Q: What does GGA-PBEsol give for O12Sb5Sc (space group R-3m)?
A: The theoretical band gap is 3.02 eV.

Task: estimate the r²SCAN result for 4H-Ge (space group P63/mmc) (-2% biaxial strain in the (0001) plane).
Answer: theoretical band gap 0.34 eV

Task: estimate the PBE0@PBE result for WMoO6 (space group Pmm2) (at 20 GPa).
Answer: theoretical band gap 2.51 eV

Q: What does GGA-PBEsol give for GeMg2O6Ti (space group R3) (+1.5% biaxial strain in the (0001) plane, other dimensions held)?
A: The theoretical band gap is 3.15 eV.

In the lab, MnCr2O4 (Fd-3m) shows a band gap of 2.5 eV (single crystal, 10 K, optical conductivity onset from reflectivity).
Q: What does HSE give for the manganese chromium oxide MnCr2O4 (space group F-43m)?
A: The theoretical band gap is 3.71 eV.

Q: What does GW (G0W0 from PBE) give for the lead aluminum zirconium oxide PbAl2ZrO6 (space group P4/mmm)?
A: The theoretical band gap is 3.08 eV.

Q: What does GW (G0W0 from LDA) give for antifluorite Rb2S (space group Fm-3m) (-3% biaxial strain in the (001) plane)?
A: The theoretical band gap is 3.58 eV.

Task: estimate the r²SCAN+rVV10 result for ordered In0.4Ga0.2Al0.4P (space group R3m) (+3.6% uniaxial strain along [1-100], other dimensions held).
Answer: theoretical band gap 1.21 eV

Q: What does HSE give for a sheet of Sn3Ge5S4Se4?
A: The theoretical band gap is 1.01 eV.

Q: What does r²SCAN+D3(BJ)-ATM give for ordered In0.5Ga0.5P0.5Sb0.5 (space group R3m) (-0.5% biaxial strain in the (0001) plane)?
A: The theoretical band gap is 0.00 eV.

Task: estimate the PW91 result for the lutetium niobium oxide LuNbO4 (space group P2_1).
Answer: theoretical band gap 2.62 eV

Task: estimate the rev-vdW-DF2 result for the Li-Pb compound Li7Pb2 (space group Cmmm).
Answer: theoretical band gap 0.00 eV

Q: What does PBE0 give for ordered PbHf0.5Ti0.5O3 (space group P4/mmm) (at 20 GPa)?
A: The theoretical band gap is 3.45 eV.

Task: estimate the GGA-PBE result for Cl4P4W6Y (space group P-1) (-1.6% uniaxial strain along [010]).
Answer: theoretical band gap 0.00 eV

Task: estimate the GGA-PBEsol result for the titanium tantalum niobium carbide Ti3Ta2NbC6 (space group P3m1) (+0.8% biaxial strain in the (0001) plane).
Answer: theoretical band gap 0.00 eV

Task: estimate the optB88-vdW result for Zr2HfTaGe4 (space group Pmmm) (-0.5% biaxial strain in the (010) plane).
Answer: theoretical band gap 0.00 eV